DFT results

At the SOGGA11-X level, CdAlAsS (space group R3m) shows a V/N of 24 Å³/atom.
At the PET-OMat-S (machine-learned potential) level, NiZnH3 (space group Pm-3m, no. 221) shows a V/N of 7 Å³/atom.
According to PBEsol, Al2GaInN4 (space group Amm2, no. 38) (-1.5% (001) biaxial strain) has a V/N of 12 Å³/atom.
According to HISS+SOC, Ag2Ga2STe3 (space group C2) (at 1.5 GPa) has a V/N of 27 Å³/atom.
According to r2SCAN+rVV10, Rh6Li3SiGe2 (space group Immm, no. 71) has a V/N of 12 Å³/atom.
According to HSE06, Zn4SSeTe2 (space group Amm2, no. 38) has a V/N of 25 Å³/atom.
Measurements on CuTi3 (P4/mmm) find a volume of 15.53 Å³/atom (diffraction). According to EAM (force field), CuTi3 (space group Pm-3n, no. 223) has a V/N of 16 Å³/atom.
At the optB86b-vdW level, Al2Ga2As3Sb (space group C2, no. 5) (-2% (001) biaxial strain) shows a V/N of 24 Å³/atom.
At the r2SCAN level, SrCs2H4 (space group I4/mmm, no. 139) shows a V/N of 26 Å³/atom.
According to MACE-MPA-0+D3(BJ) (machine-learned potential), ordered InSe0.75S0.25 (space group R3m, no. 160) (+1% uniaxial deformation along [11-20]) has a V/N of 30 Å³/atom.
Measurements on TlBiS2 (R-3m) find a volume of 26.59 Å³/atom (295 K, diffraction). According to vdW-DF2, TlBiS2 (space group R3m) has a V/N of 31 Å³/atom.
According to B3LYP, KNaCdO2 (space group C2/m) has a V/N of 18 Å³/atom.
According to BLYP, LaLuO3 (space group Pnma) has a V/N of 15 Å³/atom.
According to r2SCAN, CrMg2SO8 (space group Amm2, no. 38) has a V/N of 11 Å³/atom.
At the r2SCAN level, BaAuNaTeSe (space group P2, no. 3) (-0.8% uniaxial deformation along [010]) shows a V/N of 33 Å³/atom.
Experiment gives RuO2 (P42/mnm) a volume of 10.46 Å³/atom (diffraction). According to HSE06, CaCl2-type ruthenium dioxide has a V/N of 10 Å³/atom.